Sm3Pt7Sb4 (C2/m): theory against experiment

Volume: calculated: DFT (r2SCAN) 20.59 Å³/atom | expt.: 20.12 Å³/atom (diffraction)